Computed values

potassium sodium palladium arsenide K3NaPd2As4 (Pmmn, #59) by HSE06 → theoretical band gap 1.42 eV
K2IrF6 (P-3m1) by r2SCAN → V/N 14.7 Å^3/atom [expt.: volume 15.00 Å³/atom (diffraction)]
orthorhombic LaVO3 by r2SCAN → heat of formation -3.29 eV atom⁻¹
lead mercury sulfide Pb3HgS4 (Amm2, #38) by PBEsol → theoretical band gap 0.50 eV
GdHg2F8 (I-42m) by r2SCAN → heat of formation -2.44 eV atom⁻¹
RbBaAlF6 (P63mc) by r2SCAN → net magnetization 0.00 μ_B/atom
LaGdCoAlO6 (P-1, #2) by r2SCAN+U → heat of formation -3.10 eV atom⁻¹
cesium tantalum tin arsenide Cs3TaSnAs4 (C2/m, #12) by r2SCAN → heat of formation -0.52 eV atom⁻¹
cesium chromium phosphide Cs2Cr3P3 (Amm2, #38) by r2SCAN+rVV10 → density 4.29 g cm⁻³, E_coh 3.42 eV atom⁻¹, density of states at the Fermi energy 0.222 per eV per atom
Ti3MoAl2 intermetallic (I4/mmm, #139) by r2SCAN → V/N 15.9 Å^3/atom
MoBr2Cl4 (C2/m) by HSEsol → net magnetization 0.00 μ_B/atom
lead magnesium oxide PbMgO3 (R3c, #161) by r2SCAN → bulk modulus B 135 GPa
cesium iron fluoride CsFeF4 (P4/mbm, #127) by r2SCAN+U → density 4.41 g cm⁻³, energy relative to the most stable decomposition products -24 meV per atom
B2 LuCd by r2SCAN → modulus of rigidity (G) 33.9 GPa, Young modulus 87 GPa
silver titanium tantalum oxide Ag4TiTa3O12 (R-3, #148) by r2SCAN → density 8.58 g cm⁻³, energy relative to the most stable decomposition products 32 meV per atom, E_coh 5.86 eV atom⁻¹, density of states at the Fermi energy 0.41 per eV per atom
W3BP2 (Amm2, #38) by PBE → net magnetization 0.00 μ_B/atom
AuCdGa intermetallic (P-62m, #189) by r2SCAN → bulk modulus B 81 GPa
Li3B5O9 (P2_12_12_1, #19) by r2SCAN → V/N 9.0 Å^3/atom
LiBF4 (Pmn2_1, #31) by PBE0 → V/N 10.2 Å^3/atom [expt.: LiBF4 (P3121): volume 12.67 Å³/atom (200 K, diffraction)]
ScB2C (Pbam, #55) by r2SCAN → modulus of rigidity (G) 163.3 GPa, Young modulus 385 GPa
double perovskite Sr2InTaO6 by r2SCAN → V/N 13.6 Å^3/atom [expt.: volume 13.35 Å³/atom (diffraction)]
europium rhodium arsenide EuRhAs (Pnma, #62) by r2SCAN → heat of formation -0.99 eV atom⁻¹
cesium iridium phosphide CsIr2P2 (I4/mmm, #139) by r2SCAN → theoretical band gap 0.00 eV
Sc2OCl (P-3m1, #164) by HSE06+D3 → heat of formation -2.36 eV atom⁻¹
La4Cr2O4I9 (C2/m) by r2SCAN+U (remark: the magnetic order is undecided) → net magnetization 0.00 μ_B/atom
Li2Mn4Se5 (I-4) by r2SCAN+rVV10 → V/N 22.8 Å^3/atom
LaB2C2 (P4/mbm) by r2SCAN → heat of formation -0.53 eV atom⁻¹
copper zirconium sulfide CuZr2S4 (Fd-3m, #227) by r2SCAN → density 4.42 g cm⁻³, energy relative to the most stable decomposition products -1 meV per atom, E_coh 5.42 eV atom⁻¹, density of states at the Fermi energy 0.40 per eV per atom
Li4NbS2Cl3 (P-6m2) by r2SCAN+rVV10 → density 3.07 g cm⁻³, energy relative to the most stable decomposition products 23 meV per atom, E_coh 4.20 eV atom⁻¹
EuHgPb intermetallic (P6_3mc, #186) by r2SCAN+rVV10 → heat of formation -0.60 eV atom⁻¹
MnAgAu intermetallic (Pnma, #62), transition: Curie by PBE linear response, mean field → mean-field T_C from linear-response exchange parameters 669 K
MgCN2 (R-3m, #166) by r2SCAN+rVV10 → V/N 10.8 Å^3/atom